Calculated properties

| Crystal | Space group | System | Method | Remark | Result | observed |
|---|---|---|---|---|---|---|
| V$_2$HfC$_2$ | R$\bar{3}$m | - | optB88-vdW | - | formation enthalpy -0.69 eV/atom | - |
| AlAgGeO$_4$ | I$\bar{4}$ | - | AM05 | - | average high-frequency dielectric constant 3.243; long-wavelength index of refraction (isotropic average) 1.801; optical birefringence (extraordinary minus ordinary) -0.002 | - |
| Al$_3$In$_2$PAs$_4$ | I$\bar{4}$m2 | at 6 GPa | r²SCAN | - | cell volume per atom 22.7 Å3/atom | - |
| Al3InAsBi3 | Pmm2 | - | HSE | - | calculated electronic band gap 0.16 eV | - |
| AlCuSm$_2$ | P4/mmm | - | HSE | - | net magnetization 3.10 Bohr magnetons per atom | - |
| alpha-copper indium diselenide | - | +2.4% biaxial strain in the (110) plane | GGA-PBEsol | - | cell volume per atom 24.7 Å3/atom | unstrained CuInSe2 (I-42d): volume 24.24 Å³/atom (diffraction) |
| MnSe$_2$ (manganese diselenide) | P6$_3$/mmc | - | HSE | not the ground state | DOS spin polarization near E$_F$ 99.61 %; maximum spin magnetic moment on a single atom 3.917 Bohr magnetons | MnSe2 (pyrite, Pa-3): ordered moment 5 μB (for Mn) |
| InLuRb$_2$I$_6$ | Fm$\bar{3}$m | - | GGA-PBEsol | - | average high-frequency dielectric constant 4.323; long-wavelength index of refraction (isotropic average) 2.079; optical birefringence (extraordinary minus ordinary) 0.000 | - |
| ZrYP$_2$ | R$\bar{3}$m | - | PET-MAD-S 1.6 (machine-learned potential) | - | cell volume per atom 20.6 Å3/atom | - |
| NiCo$_2$Ge$_2$ | R3m | -0.8% uniaxial strain along [11-20] | GGA-PBEsol | without LO-TO splitting | top zone-centre optical mode 283 cm⁻¹ | - |
| Sn$_2$HfGeO$_8$ | Pmmm | - | r²SCAN | - | lowest zone-center optical phonon frequency (negative if imaginary) 75.39 cm⁻¹; lattice thermal conductivity (κ$_{xx}$ + κ$_{yy}$ + κ$_{zz}$)/3 at 300 K 18.96 W m-1 K-1; directionally averaged lattice thermal conductivity at 300 K without isotope scattering 19.29 W m-1 K-1 | - |
| AlInN$_2$ | R$\bar{3}$m | +2.4% biaxial strain in the (0001) plane | vdW-DF-cx | - | calculated electronic band gap 1.54 eV | Al0.5In0.5N (alloy, wurtzite, P63mc): optical gap 2.56 eV (film, sputtered on sapphire, degenerate n-type 10^20-10^21 cm-3, Burstein-Moss shifted) |